DFT results

Formula	Symmetry	System	Functional	Average volume per atom [Å^3/atom]	experiment
rhombohedral SrAlInSnO6	R3, rhombohedral	-	MACE-MPA-0 (machine-learned potential)	13	-
CaCo2Si2	I4/mmm	+2.4% biaxial strain in the (001) plane	DFT-LDA	15	-
trigonal KSnGaF6	P312, trigonal	-	PET-MAD-S 1.6 (machine-learned potential)	16	-
orthorhombic CaGe	Cmcm, orthorhombic	(001) in-plane biaxial strain of +3%	r2SCAN+SOC	26	-
tetragonal Nb5Ru	P4/mmm, tetragonal	ε_[100] = +0.8%, uniaxial	rVV10	18	-
monoclinic NbV3O10	Pm, monoclinic	-	rVV10	13	-
orthorhombic SrCaSb2O4Cl2	Amm2, orthorhombic	-	DFT-LDA	17	-
In3Al3GaSbAs6	Cm	-	HSE	26	-
LiBeAs	P4/nmm	+1.5% biaxial strain in the (100) plane	r2SCAN+D3(BJ)	15	unstrained LiBeAs (P4/nmm): volume 14.57 Å³/atom (diffraction)
tetragonal AgMg2InO4	I-42m, tetragonal	-	HISS	14	-
orthorhombic In3AlP2Sb2	Pmm2, orthorhombic	-	GGA-PBEsol	28	-
chalcostibite CuSbS2	-	(100) in-plane biaxial strain of +1.2%	r²SCAN	21	unstrained CuSbS2 (Pnma): volume 20.70 Å³/atom (diffraction)
tetragonal MgSc2CSn	P4/mmm, tetragonal	-	GGA-PBEsol	18	-
hexagonal BaMgAu	P-6m2, hexagonal	-	BLYP	33	-
LaYCN2O2	P3m1	-	vdW-DF-cx	15	-
monoclinic Ca3AlGa2Si2NbO14	C2, monoclinic	ε_[100] = +0.5%, uniaxial	r²SCAN	12	-
tetragonal MgYSn2	P4/mmm, tetragonal	-	HSE	25	-
orthorhombic SrLaAgSe3	Cmcm, orthorhombic	-	r2SCAN+D3(BJ)	27	-
rhombohedral Ga3AlP4	R3m, rhombohedral	-	GGA-PBEsol	20	-
trigonal HfSi2S6	P-31m, trigonal	-	PET-MAD-S 1.6+D3(BJ) (machine-learned potential)	20	-
orthorhombic AuCuAl	Ama2, orthorhombic	-	EAM (force field)	15	-
4H-SnS2	P63mc	-	DFT-LDA	22	-
MgHgZn2Te4	P3m1	-	PET-OMat-S (machine-learned potential)	33	-
C2GeSi7	Imm2	-	rev-vdW-DF2	16	-